Computed values

## Al₁₂CoNi (P1̄)
MACE-MPA-0 (machine-learned potential) results
cell volume per atom: 15.4 Å3/atom

## InPu (P4/mmm)
r2SCAN results
cell volume per atom: 26.1 Å3/atom

## Cu₃Ti₅ (Im3̄m)
EAM (force field) results
cell volume per atom: 15.6 Å3/atom

## HfMoO₄ (I4₁/amd)
r2SCAN results
cell volume per atom: 10.4 Å3/atom

## Mg₃Rh₂RuSn₃ (P6̄2m)
r2SCAN+D3(BJ)-ATM results
cell volume per atom: 17.7 Å3/atom

## InNi₁₀Sn₅ (Immm)
HSE06 results
cell volume per atom: 14.0 Å3/atom

## PtSe₆Ti₂ (P3̄1m)
vdW-DF2 results
cell volume per atom: 25.2 Å3/atom

## CuNi₃Pd (Cmcm)
EAM (force field) results
cell volume per atom: 12.0 Å3/atom

## Mg₄ScZn₅ (P4/mmm)
MACE-MPA-0 (machine-learned potential) results
cell volume per atom: 17.9 Å3/atom

## B₄Co₄La (P4₂/n)
PBEsol results
cell volume per atom: 10.4 Å3/atom

## Mn3Ga2Al2 (C2/m)
r2SCAN results
cell volume per atom: 13.9 Å3/atom

## Ba3SrCu2As2O2 (Pm)
r2SCAN results
cell volume per atom: 23.8 Å3/atom

## BaZnOS (barium zinc oxysulfide) (Pca2₁)
r2SCAN results
cell volume per atom: 21.1 Å3/atom
experimental value: BaZnOS (Cmcm): volume 19.47 Å³/atom (240 K, diffraction)

## As₃Se₂ (C2/m)
r2SCAN+D3(BJ) results
remark: doubtful: the cells may differ in a second way, such as a distortion that only some of them made, so their differences needn't come from the stated change
cell volume per atom: 21.9 Å3/atom

## AlAsGa₂P₂ (Fmmm)
r2SCAN results
cell volume per atom: 17.2 Å3/atom

## GeO₁₀Sb₃Sn (C2)
SevenNet-l3i5 (machine-learned potential) results
cell volume per atom: 13.1 Å3/atom

## CsO₈RbSe₂Sr (R3m)
HSE06 results
cell volume per atom: 17.6 Å3/atom

## VSe₂ (vanadium diselenide) (Cmcm)
r2SCAN+D3(BJ) results
cell volume per atom: 20.4 Å3/atom

## CoPdZr₄ (P4/mcc)
PBEsol results
cell volume per atom: 18.6 Å3/atom

## CdPb₄S₅ (Immm)
MACE-MPA-0 (machine-learned potential) results
cell volume per atom: 25.9 Å3/atom

## TiPtCuAl (F-43m)
r2SCAN+SOC results
cell volume per atom: 14.3 Å3/atom

## Al₈Ti (I4/mmm)
PBEsol results
cell volume per atom: 16.1 Å3/atom

## Ir₂PtRu₃Sn₃Ti₃ (Imm2)
MACE-MPA-0 (machine-learned potential) results
cell volume per atom: 15.8 Å3/atom

## AlCrFeHf (F4̄3m)
PBEsol results
cell volume per atom: 14.1 Å3/atom

## CN₂NbZr₂ (P3̄m1)
r2SCAN results
cell volume per atom: 11.9 Å3/atom

## Sc5Pd4Al (P4/mmm)
PET-OMat-S (machine-learned potential) results
cell volume per atom: 18.5 Å3/atom

## CsRb₂S₂Se₂Ta (Fmm2)
PBEsol results
cell volume per atom: 34.7 Å3/atom

## Sr4Cu3AgZn2 (Cm)
r2SCAN results
cell volume per atom: 25.2 Å3/atom

## ordered Mg₀.₅Cd₀.₅S (Pna2₁)
HSE06 results
cell volume per atom: 24.0 Å3/atom

## CaIrSr₂ (Pnma)
r2SCAN results
cell volume per atom: 33.6 Å3/atom

## Sr2PbGe2 (Cmmm)
MACE-MPA-0 (machine-learned potential) results
cell volume per atom: 29.6 Å3/atom

## Co₂ZnZr₂ (C2/m)
r2SCAN results
cell volume per atom: 15.6 Å3/atom